tetragonal WAu2S4 (I-42m) by rev-vdW-DF2 (remark: doubtful) -> volume per atom 23 Å³/atom
tetragonal Ta8Sb (I4/mmm) by PET-OMat-S (machine-learned potential) -> volume per atom 19 Å³/atom
monoclinic MnSc2C2 (C2/m) by PBEsol -> volume per atom 13 Å³/atom
cinnabar-type mercury oxide, -1% strain applied along the [11-20] axis by r2SCAN+D3(BJ) -> volume per atom 16 Å³/atom [observed: unstrained HgO (Imm2): volume = 16.13 Å³/atom (diffraction)]
trigonal Al3Ga3P4N2 (P3m1), under biaxial strain of -1.2% in the (11-20) plane by PBEsol -> volume per atom 17 Å³/atom
tetragonal Ni5Pt2Co (I4/mmm), -0.75% strain applied along the [001] axis by r2SCAN -> volume per atom 12 Å³/atom
monoclinic Sn5Se6 (C2/m) by MACE-MPA-0 (machine-learned potential) -> volume per atom 28 Å³/atom
Fe6BSi2 (P-62m), +3% biaxial strain in the (0001) plane by HSE06 -> volume per atom 11 Å³/atom
Ti5Cu3Pt2 (P3m1) by r2SCAN -> volume per atom 15 Å³/atom
monoclinic sulfur(IV) oxide (SO2) (P21) by PBEsol+D3 -> volume per atom 16 Å³/atom [observed: SO2 (Aea2): volume = 18.45 Å³/atom (143 K, diffraction)]
cubic Zn3PtBa (Pm-3m) by SG4 -> volume per atom 23 Å³/atom
hexagonal SiGe (P-6m2) by PBEsol -> volume per atom 21 Å³/atom
tetragonal Cr7Mo (I4/mmm), at 6 gigapascals by LDA -> volume per atom 11 Å³/atom
tetragonal WZr8 (I4/mmm) by HSEsol -> volume per atom 22 Å³/atom
tetragonal Co8Fe (I4/mmm) by PBEsol -> volume per atom 10 Å³/atom
monoclinic Ti5ScN6 (C2/m), at 4 gigapascals by r2SCAN -> volume per atom 10 Å³/atom
cubic Cr3Ge (Pm-3n), under biaxial strain of -1.5% in the (111) plane by PBEsol -> volume per atom 11 Å³/atom
monoclinic C6H8N2O3 (C2/c) by PET-OMAD-S+D3(BJ) (machine-learned potential) -> volume per atom 9 Å³/atom [observed: volume = 9.15 Å³/atom (120 K, diffraction)]
MgCdHg4S6 (Cm), +1.6% uniaxial strain along [100] by r2SCAN -> volume per atom 26 Å³/atom
orthorhombic RuMn3Ti4 (Pmmm) by PBEsol -> volume per atom 13 Å³/atom
BaBiO3 (Pm-3m), at 16 GPa by r2SCAN -> volume per atom 15 Å³/atom [observed: BaBiO3 (C2/m) at ambient pressure: volume = 16.42 Å³/atom (diffraction)]
trigonal Zn4HgMg3Te8 (P3m1) by r2SCAN -> volume per atom 31 Å³/atom
monoclinic Sb8Se5STe6 (Cm), +1.5% strain applied along the [100] axis by rev-vdW-DF2 -> volume per atom 30 Å³/atom
monoclinic Hg8S6TeSe (Pm) by PET-OMAD-S (machine-learned potential) -> volume per atom 27 Å³/atom
cubic InPd3 (Pm-3m), under biaxial strain of +2.4% in the (110) plane by SCAN+rVV10 -> volume per atom 16 Å³/atom
ZrMo2CrN4 (P3m1) by r2SCAN -> volume per atom 10 Å³/atom
In2Al4N3As3 (P3m1) by PET-OMat-S (machine-learned potential) -> volume per atom 18 Å³/atom
rhombohedral Hg5Se4Te (R3m) by GAM -> volume per atom 34 Å³/atom
monoclinic BiInSi2O7 (C2) by r2SCAN -> volume per atom 13 Å³/atom
PtPdTe3Se (P3m1) by PBEsol -> volume per atom 23 Å³/atom
cubic TaRb3Te4 (I-43m), under biaxial strain of +3.6% in the (001) plane by MS1 -> volume per atom 48 Å³/atom
Sc5Co (C2/m), -0.5% biaxial strain in the (001) plane by r2SCAN -> volume per atom 21 Å³/atom